Computed values

| Crystal | Symmetry | Case | Method | Remark | Result | measured |
|---|---|---|---|---|---|---|
| BaCoF4 | Cmc21, no. 36 | - | r2SCAN+U | - | calculated band gap 4.0 eV | - |
| rock-salt LiCl | - | - | BLYP | - | calculated least direct gap 6.13 eV | band gap = 9.5 eV (rock-salt, approximate) |
| ErSi | Cmcm | - | r2SCAN+D3 | - | lattice constant a 4.199 Å; lattice constant b 10.352 Å; lattice constant c 3.778 Å | a = 4.195, b = 10.353, c = 3.779 Å (diffraction, on the paper's own axes) |
| Sr3Cu2Sc2O5S2 | I4/mmm, no. 139 | geometry optimized with r2SCAN | HSE06 | - | calculated band gap 3.1 eV | band gap = 3.11 eV (powder, diffuse reflectance) |
| ferroelectric LiNbO3 | R3c, no. 161 | - | r2SCANh | - | bulk modulus 120 GPa | bulk modulus = 112 GPa |
| KF | Fm-3m, no. 225 | - | PBE0 | - | Debye temperature 329 K | Debye temperature = 336 K (measured at about half the Debye temperature) |
| wakefieldite (CeVO4) | - | - | r²SCAN | - | elastic constant C33 286 GPa; elastic constant C44 38.9 GPa; elastic constant C66 7.8 GPa | - |
| ferroelectric NaNO2 | - | - | PBEsol, Reuss's bound at 300 K, on the crystal relaxed again in that | - | bulk modulus 19 GPa | bulk modulus = 21.9 GPa (single crystal, X-ray diffraction in a diamond anvil cell) |
| CaF2-type CoSi2 | - | - | vdW-DF-cx | - | lattice constant a 5.330 Å | a = 5.35 Å (C1) |
| Cu3SbSe3 | Pnma, no. 62 | - | PBE | - | calculated least direct gap 0.66 eV | - |
| ScAlO3 perovskite | Pnma, no. 62 | - | rVV10 | - | bulk modulus 207 GPa | bulk modulus = 218 GPa (isothermal equation of state from diffraction to 5.2 GPa) |
| CsYZnSe3 | Cmcm, no. 63 | - | LAK | - | volume 31 Å³ per atom | volume = 29.82 Å³/atom (153 K, diffraction) |
| α-Li2IrO3 | C2/m | - | optB86b-vdW | - | formation energy -1.5 eV per atom | - |
| cotunnite-type CaH2 | Pnma | - | PBEsol | - | calculated band gap 2.8 eV | - |
| MgB4 | Pnma, no. 62 | - | revPBE+D3 | - | volume 9 Å³ per atom | volume = 9.04 Å³/atom (diffraction) |
| wulfenite (PbMoO4) | I41/a | on the r2SCAN structure | G0W0 from PBE | - | calculated band gap 4.3 eV | - |
| rock-salt RbBr | Fm-3m | - | RPBE | - | TO phonon at Γ 62.1 cm⁻¹ | zone-centre TO phonon = 87.6 cm⁻¹ (single crystal) |
| Ni2HfGa | Fm-3m | - | r²SCAN | - | magnetic moment 0.0 μB per atom | - |
| B20 RuGe | P213, no. 198 | - | HSE06 | - | calculated least direct gap 0.71 eV | band gap = 0.15 eV (B20 cubic, ceramic, electrical resistivity) |
| scheelite-type BaMoO4 | - | geometry optimized with r2SCAN | DD-RSH-CAM with spin-orbit coupling | - | calculated band gap 7.4 eV | optical gap = 4.5 eV (scheelite, powder, ball-milled 5 h at 500 rpm, crystallite size 24 nm, UV-Vis absorption) |
| CeRhAs | Pnma, no. 62 | - | vdW-DF-cx | - | spin moment of Ce 0.00 μB | - |
| wurtzite CuH | - | - | vdW-DF2 | - | formation energy 0.2 eV per atom | formation enthalpy = 5.1 kcal/mol (298 K) |
| green phase BaYb2CuO5 | - | - | r2SCAN+D4 | - | lattice constant a 11.998 Å; lattice constant b 5.584 Å; lattice constant c 7.058 Å | a = 12.065, b = 5.615, c = 7.057 Å (diffraction, on the paper's own axes) |
| BaSm2CuO5 | Pnma | - | PBE0 | - | volume 14 Å³ per atom | volume = 14.42 Å³/atom (diffraction) |
| rock-salt RbI | Fm-3m, no. 225 | - | revTPSS | - | elastic constant C33 21.6 GPa; elastic constant C44 2.9 GPa; elastic constant C66 2.9 GPa | C44 = 2.87 GPa (single crystal, 300 K) |
| cubic perovskite KMnF3 | - | - | RPBE | - | formation energy -2.5 eV per atom | - |
| LiMgVO4 | Cmcm, no. 63 | - | PBE | of the electrons alone, at long wavelengths | refractive index 1.89; birefringence 0.0237 | - |
| alpha-NiS | P63/mmc | - | PBE+U | - | bulk modulus 93 GPa | bulk modulus = 156 GPa (NiAs type, diamond-anvil powder XRD) |
| CsSmCdSe3 | Cmcm | on the r2SCAN+rVV10 structure | r2SCAN0 | 4f levels left out | calculated band gap 4.0 eV | band gap = 2.45 eV (single crystal, (001) face) |
| Ba2InSbSe5 | Cmc21, no. 36 | - | rev-vdW-DF2 | - | lattice constant a 4.320 Å; lattice constant b 19.044 Å; lattice constant c 13.123 Å | a = 4.305, b = 18.968, c = 13.034 Å (153 K, diffraction, on the paper's own axes) |
| CuN3 | I41/a | on the r2SCAN structure | DD-r2SCANH with spin-orbit coupling | - | calculated band gap 2.7 eV | band gap = 4.17 eV |
| melilite-type Ca2ZnSi2O7 | - | - | revPBE+D3 | - | formation energy -2.7 eV per atom | - |